Formula & Symmetry & Case & Method & Remark & Result & measured \\
\hline
trigonal MoHfS$_3$Te & P3m1 & - & LDA & - & density of electronic states g(E) within roughly 0.2 eV on either side of the Fermi level 0.598 states/eV per atom & - \\
Zr2GeSiO8 & Cmm2 & - & PBE0 & - & computed minimum direct band gap 4.946 eV & - \\
tetragonal TiCrCN & P4/mmm & - & LDA & - & magnetization M 0.00 μB/atom & - \\
hexagonal TiGd$_3$Sb$_5$ & P6$_3$/mcm & - & PBE+U & - & lattice parameter a 9.296 Å; c lattice constant 6.245 Å & - \\
tetragonal TiZrPb$_2$O$_6$ & P4mm & - & HSE06 & doubtful: differences from other cells or methods may come from unequal k-meshes, smearings or other settings & computed minimum direct band gap 3.912 eV & - \\
rhombohedral ordered Ga$_{1.5}$Al$_{0.5}$O$_3$ & R3 & - & PBEsol & - & formation enthalpy -2.21 eV atom⁻¹ & - \\
monoclinic ordered PtSi$_{0.25}$Ge$_{0.75}$ & Pm & under biaxial strain of +0.5% in the (010) plane & PBEsol & - & computed E$_g$ 0.00 eV & - \\
Bi2FeAlO6 & R-3 & +1% biaxial strain in the (0001) plane & PBEsol & - & maximum site-projected spin moment 3.940 μB & - \\
rhombohedral TiMg$_2$SiO$_6$ & R3 & uniaxial [1$\bar{1}$00] strain of -2% & RPBE & - & CBM effective mass 2.09 m_0 & - \\
Mg3ZnS4 & Cm & - & PBEsol & - & density ρ 2.550 g/cm^3; ⟨d$_{NN}$⟩ 2.383 Å; lattice parameter a 14.51 Å; unit cell dimension b 3.953 Å; c lattice constant 6.866 Å; conventional unit-cell parameter β 118.2 deg & - \\
CuAl2 & I4/mmm & - & LDA & - & density of electronic states g(E) within roughly 0.2 eV on either side of the Fermi level 0.374 states/eV per atom & - \\
orthorhombic Al$_4$CuAu & Cccm & uniaxial [100] strain of +1.2% & PBEsol & - & lattice parameter a 5.095 Å; unit cell dimension b 8.701 Å; c lattice constant 8.597 Å; density ρ 6.421 g/cm^3; ⟨d$_{NN}$⟩ 2.593 Å; minimum first-shell coordination distance d$_{min}$ of Cu 2.547 Å & - \\
orthorhombic ordered AlP$_{0.6}$As$_{0.4}$ & Imm2 & - & PBEsol & - & aggregate compressional wave velocity V$_P$ 6.867 km/s; polycrystalline transverse sound velocity 3.837 km/s; Debye temperature from elastic constants 458.2 K & - \\
EuCo3Ag2 & P6/mmm & - & PBE & doubtful & density of electronic states g(E) within roughly 0.2 eV on either side of the Fermi level 1.652 states/eV per atom; spin polarization near E$_F$ 11.05 % & - \\
tetragonal VBiPb$_2$O$_6$ & P4/mmm & - & PBEsol & not the ground state & magnetization M 0.10 μB/atom & - \\
Ti2SiGe & Pmmm & at 10 GPa & optB88-vdW & - & density of electronic states g(E) within roughly 0.2 eV on either side of the Fermi level 0.554 states/eV per atom & - \\
rorisite (CaFCl) & P4/nmm & - & vdW-DF2 & - & computed E$_g$ 5.74 eV & - \\
orthorhombic NbTiGe$_2$Si$_2$ & F222 & +2% strain along [010], no Poisson relaxation & PET-MAD-S 1.6 (machine-learned potential) & - & E$_{strain}$ 4.063 meV atom⁻¹; uniaxial stress (tension positive) 4.123 GPa & - \\
trigonal GaInNSb & P3m1 & - & PBE & without LO-TO splitting & highest phonon wavenumber at q = 0 (without LO–TO splitting) 505 cm-1 & - \\
monoclinic VTaO$_5$ & Pm & - & r2SCAN+rVV10 & doubtful & CBM effective mass 1.40 m_0 & - \\
SnSiC2 & P63mc & -2.4% biaxial strain in the (0001) plane & r2SCAN & - & cell volume per atom 12.6 Å³/atom & - \\
orthorhombic CaCO$_3$ & Pnma & - & PBE+D4 & - & computed E$_g$ 4.71 eV & - \\
trigonal Ca$_2$NH & P$\bar{3}$m1 & uniaxial [0001] strain of -3% & PBEsol & - & E$_{strain}$ 5.308 meV atom⁻¹; uniaxial stress (tension positive) -3.450 GPa & - \\
cubic AuYNa$_2$Cl$_6$ & Fm$\bar{3}$m & under 2 GPa & PBE & - & m$_h$* (harmonic average over directions) 0.746 m_0 & - \\
cuprite Cu$_2$O & - & - & HSE06 & - & computed minimum direct band gap 2.134 eV & band gap = 2.17 eV (cuprite) \\
orthorhombic Cd$_3$SeTe$_2$ & Imm2 & - & r2SCAN+rVV10 & - & m$_h$* (harmonic average over directions) 0.211 m_0 & - \\
tetragonal AgV$_2$O$_4$ & I4$_1$/amd & FM ordering & r2SCAN & - & magnetization M 0.43 μB/atom & - \\
monoclinic VAg$_3$O$_4$ & - & under biaxial strain of -2.25% in the (001) plane & r2SCAN & without LO-TO splitting & highest phonon wavenumber at q = 0 (without LO–TO splitting) 812 cm-1 & unstrained VAg3O4 (C2/c): highest zone-centre phonon = 822 cm⁻¹ (powder, 295 K, Raman spectroscopy) \\
trigonal V$_2$LiNaO$_4$ & P$\bar{3}$m1 & - & HSE06 & - & computed minimum direct band gap 1.822 eV & - \\
Fe2Pt & P-3m1 & - & PBEsol & - & density ρ 13.07 g/cm^3; ⟨d$_{NN}$⟩ 2.587 Å; lattice parameter a 2.653 Å; c lattice constant 6.392 Å; mean bond length between the Pt site and its 12 nearest neighbours 2.656 Å & - \\
monoclinic NiSc$_3$Si$_3$ & C2/m & under biaxial strain of -3% in the (001) plane & PBEsol & - & density of electronic states g(E) within roughly 0.4 eV on either side of the Fermi level 0.585 states/eV per atom; E$_{strain}$ 24.44 meV atom⁻¹; mean in-plane stress σ$_∥$ (positive = tensile) -8.216 GPa & - \\
trigonal MoHf$_2$N$_3$ & P$\bar{3}$m1 & - & WC & - & formation enthalpy -1.62 eV atom⁻¹ & - \\